## NaInTe2 [I4/mcm]
the study of doping limits (r2SCAN+rVV10, against HSE06's band edges) results
depth of the n-type pinning level below the bottom of the conduction band: 0.16 eV
p-type doping limit relative to the valence band maximum: -0.11 eV
lesser of the p-type doping limit above EV and the n-type doping limit below EC: -0.11 eV

## Co8(PO4)4BrF3 [P1]
r2SCAN+U results
average volume per atom: 11.5 A^3/atom

## Mg2CdZn2S5 [I-4m2]
r²SCAN results
ΔHf: -1.20 eV per atom

## Tl2Cu2SnS4 [Ibam]
r²SCAN results
bulk modulus B0: 38 GPa

## Ca2Cu [Pnma]
optB88-vdW results
density: 2.71 g/cm^3
E_hull (compound itself excluded from the hull): 0 meV/atom
density of states at the Fermi level: 0.74 per eV per atom

## InAsTe [Pnma]
r2SCAN+rVV10 results
calculated band gap Eg: 0.47 eV

## PrRhI [P-3m1]
r2SCAN+rVV10 results
E_exf: 14.41 meV/Å²

## YSc3O6 [Ia-3]
PBEsol ΔSCF, scaled to measurement results
estimated position of the lowest-energy 4f–5d absorption of trivalent cerium: 2.46 eV

## Zr6N5 [C2/m]
r²SCAN results
net magnetization: 0.00 μB/atom

## LiSrN [Pnma]
r²SCAN results
density: 3.63 g/cm^3
E_hull (compound itself excluded from the hull): -13 meV/atom
atomization energy per atom: 3.32 eV per atom

## HgSnS3 [Cc]
HSE results
calculated direct band gap: 2.07 eV
calculated band gap with SOC: 2.02 eV

## Co2Al3 [P-3m1]
r²SCAN results
remark: the magnetic order is undecided
net magnetization: 0.20 μB/atom

## Rb4SrI6 [R-3c]
HSE results
calculated direct band gap: 4.83 eV

## In15Ge16TcTe48 [C2]
r2SCAN+rVV10 results
density: 5.97 g/cm^3
E_hull (compound itself excluded from the hull): 11 meV/atom
atomization energy per atom: 3.14 eV per atom
density of states at the Fermi level: 0.00 per eV per atom

## Ru2Pt [I4/mmm]
r²SCAN results
ΔHf: -0.02 eV per atom

## SbAsS3 [Pnma]
r2SCAN+rVV10 results
average volume per atom: 23.7 A^3/atom

## AgHg12Cd11O24 [C2/m]
r2SCANh results
calculated band gap Eg: 1.59 eV

## ScIn3O6 [Ia-3]
r²SCAN results
calculated band gap Eg: 2.56 eV

## Co4GaGe3 [R3], (01-12) surface plane
r²SCAN results
surface energy per unit area: 1.41 J/m^2

## As3TeSe6 [P21/m]
r2SCAN+rVV10 results
net magnetization: 0.00 μB/atom

## Y4Rh9Si5 [R-3m], (10-14) surface plane
r²SCAN results
surface energy per unit area: 1.82 J/m^2

## Li2HfWO6 [R3]
r²SCAN results
density: 7.39 g/cm^3
E_hull (compound itself excluded from the hull): 41 meV/atom
atomization energy per atom: 6.25 eV per atom

## KV3O7 [C2/m]
r2SCAN+U results
formation energy of a surface O vacancy: 2.52 eV

## LaCu5Sn [P63/mmc], (0001) surface
r²SCAN results
non-dissociative H2 adsorption energy with the r2SCAN functional: -0.12 eV

## BiInTe2 [R-3m], pair: Bi In
a learned potential, in random cells that it relaxed and DFT didn't results
MLIP ordering energy (MLIP-relaxed cells, no DFT relaxation): 7 meV/atom

## Tm3RhGe2 [Pnma]
r²SCAN results
remark: 4f moments left out; the magnetic order is undecided
net magnetization: 0.05 μB/atom

## inverse trirutile Cr2WO6 [P4_2/mnm]
HSE results
max. atomic moment: 2.43 μB
μ_0M_s: 0.00 T
E(lowest non-FM order) − E(FM): -15 meV per magnetic atom
experiment: ordered moment 2.14 μB (for Cr, 4.2 K)

## In2VTe4 [P-3m1]
r2SCAN+rVV10 results
remark: the magnetic order is undecided
net magnetization: 0.00 μB/atom

## FeB-type EuCu
r2SCAN+rVV10 results
average volume per atom: 24.1 A^3/atom

## Tl2BaO2 [R-3m]
r2SCAN+U+rVV10 results
ΔHf: -1.57 eV per atom

## Ca2RuSi2 [Immm]
r²SCAN results
net magnetization: 0.00 μB/atom

## Ti2ZnN [Cmcm], interstitial Cl
r²SCAN results
binding energy of an extra chlorine atom to the host lattice: -1.00 eV
V(host + one Cl atom) − V(host): 15.4 Å^3
net cell magnetic moment change ΔM for one added Cl atom: 0.00 μB